We ran PW91 on a sheet of SnGeBi4Te8 (C2/m) (1 layer) and found that its ionization potential is 4.81 eV.
When the (001) surface of Ruddlesden-Popper Ba2PbO4 (I4/mmm) (13.4 Å film) is calculated with revPBE+D3(BJ), the electron affinity is 2.41 eV.
When substitutional Cl on the N site (ClN) (site 1 of 4) in monoclinic Hf6ZrN7 (C2/m, No. 12) (14.3% Cl) is calculated with LAK, the DOS near EF (about ±0.4 eV) is 0.258 states/eV per atom.
When the (10-10) surface plane of trigonal Sn3SSe2 (P-3m1, No. 164) (3.6 Å film) is calculated with GGA-PBE (remark: doubtful: it includes the strain energy of another functional's geometry), the specific surface energy is 0.38 J/m2.
When a neutral Si vacancy defect (VSi) (site 3 of 4) in trigonal ordered Sn0.2Si0.8C (P3m1, No. 156) (30-atom cell) is calculated with GGA-PBE (remark: doubtful: the moment doesn't fit the electron count, so bands are partly filled on this k-mesh), the computed largest energy gap near the Fermi level is 0.551 eV and the computed energy gap between occupied and unoccupied states is 0.000 eV.
When substitutional In on the Al site (InAl) (site 1 of 4) in monoclinic ordered Ga0.2Al0.8P (Cm, No. 8) (1 in 12) is calculated with GGA-PBEsol (remark: doubtful: it includes the strain energy of another functional's geometry), the ΔE_sub is 0.84 eV.
We ran GGA-PBEsol on monoclinic ordered TiSi0.5Ge0.5 (C2/m, No. 12) and found that its formation energy per atom is -0.58 eV/atom.
When monoclinic Ti6CN5 (P2/m, No. 10) is calculated with TPSS (remark: doubtful: it includes the strain energy of another functional's geometry), the formation energy per atom is -1.68 eV/atom.
We ran GGA-PBE on the (110) surface plane of orthorhombic RePtS2Te2 (Imm2, No. 44) (10.2 Å film) and found that its workfunction is 5.00 eV.
When substitutional P on the Se site (PSe) (site 2 of 4) in trigonal NbW3S4Se4 (P3m1, No. 156) (8.33% P) is calculated with GGA-PBEsol, the DOS near EF (about ±0.4 eV) is 0.223 states/eV per atom.
We ran GGA-PBE on substitutional Au on the Mg site (AuMg) in tetragonal CaMgHf2P4 (P4/mmm, No. 123) (1 in 8) (remark: doubtful) and found that its ΔE_sub is 1.83 eV.
When the (110) surface plane of tetragonal ordered Hf0.5Zr0.5O2 (I41/a, No. 88) (7.1 Å film) is calculated with HSE06@PBE, the ionization potential is 7.00 eV.
We ran GGA-PBE on a neutral Ge vacancy defect (VGe) in tetragonal MgGePb2N4 (I-4, No. 82) (32-atom cell, from the pure elements) (remark: doubtful: it includes the strain energy of another functional's geometry) and found that its formation energy is 4.54 eV.
We ran SevenNet-0 (machine-learned potential) on substitutional Ge on the Sb site (GeSb) in rhombohedral SrHfSb2 (R-3m, No. 166) (1 in 14) and found that its ΔE_sub is 0.50 eV.
We ran HSE03 on the (110) surface plane of zincblende BN (5.1 Å film) and found that its computed Eg^dir is 4.525 eV. As measured, BN (hexagonal layered, P63/mmc) has a smallest direct gap of 6.36 eV (film, 300 K, photocurrent excitation spectroscopy).
We ran HSE on the (11-20) surface plane of rhombohedral PbCdSeTe (R3m, No. 160) (4.4 Å film) and found that its ionization potential is 5.70 eV.